Calculated properties

4H-ZnS (P63mc) by vdW-DF-cx (remark: doubtful: it includes the strain energy of another functional's geometry) -> E_f -0.83 eV per atom; vs observed: ZnS (F-43m): formation enthalpy = -206 kJ/mol (298 K, thermochemical tables)